DFT results

At the PET-OMat-S (machine-learned potential) level, MgZr₅Zn₄ (P4/mmm, no. 123) shows a bulk elastic modulus of 90 GPa. According to DD-RSH-CAM, In₃GaAl₃N₇ (Cm, no. 8) has a calculated maximum bandgap in the neighbourhood of the Fermi energy of 2.415 eV and a calculated gap between the highest occupied and lowest unoccupied levels of 2.415 eV. At the r²SCAN level, CaPbSn₂O₆ (P4/mmm, no. 123) shows a calculated bandgap energy of 2.4 eV. According to r²SCAN, CaY2O4 (Cmcm) has an atomic volume of 14 Å³ per atom. At the MGGAC level, the (101̄0) surface plane of MgFe₂ (P6₃/mmc, no. 194) (4.1 Å film) shows an electronic DOS in a window of about ±0.2 eV centered on the Fermi energy of 0.708 states/eV per atom, a spin polarization near E_F of -59.63 % and a largest local spin magnetic moment μ_spin of 3.057 μB. According to HSE06, ScHfN₂ (P4/mmm, no. 123) has an electronic DOS in a window of about ±0.2 eV centered on the Fermi energy of 0.178 states/eV per atom and a ⟨v_F⟩ of 10.76 10⁵ m/s. At the HSE06 level, As substituting for Ge in GeSb4Se4 (P-3m1) (1 in 4) shows a calculated gap between the highest occupied and lowest unoccupied levels of 0.000 eV. At the r²SCAN level, the (101̄0) surface plane of MgLaNi₂As₂ (P3̄m1, no. 164) (10.7 Å film) shows an E_vac − E_F of 4.5 eV. At the SevenNet-l3i5 (machine-learned potential) level, PtCu₄ (I4/mmm, no. 139) (remark: doubtful: it relaxed to a cell whose proportions differ from the given one's by over 8%) shows a ΔE_f of -0.1 eV/atom. At the r²SCAN+D3(BJ) level, substitutional Mn on the Cu site (MnCu) in CuAsSe₂ (Pnma, no. 62) (6.25% Mn) (remark: doubtful: the moment doesn't fit the electron count, so bands are partly filled on this k-mesh) shows a total spin moment per cell of 5 μB and a largest local spin magnetic moment μ_spin of 4.287 μB. At the PBEsol level, the (110) surface plane of TiNb (P4/mmm, no. 123) (12.1 Å film) shows an E_vac − E_F of 4.7 eV. At the PBEsol+D3 level, the (11-20) surface of CdZn3Te4 (R3m) (8.7 Å film) shows a CBM depth below vacuum of 3.5 eV. At the optB88-vdW level, HfSb₂ (I4/mcm, no. 140) shows an electronic DOS in a window of about ±0.2 eV centered on the Fermi energy of 0.230 states/eV per atom. According to PBEsol, TaV₂Co₅ (Cmmm, no. 65) has an electronic DOS in a window of about ±0.4 eV centered on the Fermi energy of 1.107 states/eV per atom and an energy relative to the composition-weighted average of V₃Co₅ and Ta₃Co₅ in their Cmmm forms of 36.85 meV per atom. At the PET-OMat-S (machine-learned potential) level, Ir₃Co (I4/mmm, no. 139) shows a ΔE_f of 0.0 eV/atom. According to PBEsol, RhNiZn₂ (Fm3̄m, no. 225) has an electronic DOS in a window of about ±0.4 eV centered on the Fermi energy of 0.403 states/eV per atom. At the r²SCAN level, Ag3AsS4 (Pmn21) shows an a of 7.826 Å, a lattice parameter b of 6.977 Å and a unit-cell parameter c of 6.625 Å. As measured, it has a = 7.801, b = 6.973, c = 6.567 Å (diffraction, on the paper's own axes). At the PBEsol+DMFT level, VNi2Zn (Cmmm) shows a maximum PM-phase persistent d-shell moment of 0.352 μB, a largest instantaneous d-electron local moment of 1.940 μB and a m*/m_band of 1.421. According to PBEsol, Ta3NbO6 (P-1) (remark: doubtful) has an electron effective mass of 1.60 m_0. At the LDA level, Na₃AsS₄ (Pmn2₁, no. 31) (remark: doubtful: it includes the strain energy of another functional's geometry) shows a ΔE_f of -0.8 eV/atom. At the PBEsol level, CdZn₂S₃ (Cm, no. 8) shows a calculated maximum bandgap in the neighbourhood of the Fermi energy of 1.565 eV and a calculated gap between the highest occupied and lowest unoccupied levels of 1.565 eV. According to AM05, a neutral O interstitial in WB2 (R-3m) (36-atom cell, B-rich) (remark: doubtful: it includes the strain energy of another functional's geometry) has a ΔE_f of 1.1 eV. According to r²SCAN, substitutional Fe on the Al site (FeAl) (site 2 of 2) in In₅Al₂As₇ (P1, no. 1) (1 in 4) has a calculated maximum bandgap in the neighbourhood of the Fermi energy of 0.363 eV and a calculated gap between the highest occupied and lowest unoccupied levels of 0.363 eV. At the r²SCAN level, the (101̄0) surface plane of Mo₂CoNi₂Si₄ (P3̄m1, no. 164) (9.8 Å film) shows a surface formation energy of 1.6 J m-2. At the HSE06 level, a neutral Pb interstitial (Pbᵢ) in Ba₃Ti₂PbO₉ (P3̄m1, no. 164) (30-atom cell) shows a calculated maximum bandgap in the neighbourhood of the Fermi energy of 3.061 eV and a calculated gap between the highest occupied and lowest unoccupied levels of 3.061 eV. According to vdW-DF2, the (001) surface plane of SnO₂ (Pnma, no. 62) (16.9 Å film) has a calculated bandgap energy of 1.4 eV. Measurements on bulk SnO2 (phase not stated) find a band gap of 3.5 eV (before swift heavy ion irradiation). At the r²SCAN level, substitutional Pd on the Cu site (PdCu) (site 1 of 3) in Co₆NiCu₃ (P3m1, no. 156) (11.1% Pd) shows an electronic DOS in a window of about ±0.4 eV centered on the Fermi energy of 0.722 states/eV per atom, a spin polarization near E_F of -62.08 %, a total spin moment per cell of 35.01 μB and a largest local spin magnetic moment μ_spin of 1.960 μB. At the r²SCAN+rVV10 level, Pb substituting for Sb (6-fold site) in LaSb5O12 (R-3m) (1 in 10) shows a substitutional energy of 4.4 eV. At the HSE06 level, NaSnF2Br (P21/m) shows a calculated bandgap energy of 4.1 eV. At the PBEsol level, a neutral Zn vacancy in Mg4CdZnO6 (C2/m) (48-atom cell) (remark: doubtful: the moment doesn't fit the electron count, so bands are partly filled on this k-mesh) shows a total spin moment per cell of 1.799 μB and a largest local spin magnetic moment μ_spin of 0.130 μB. At the DD-r²SCANH level, Ac₄Cd₄AsP₃O₄ (I4mm, no. 107) shows a calculated bandgap energy of 2.1 eV. At the HSE06 level, AuCoF₆ (P1̄, no. 2) shows a calculated bandgap energy of 3.1 eV.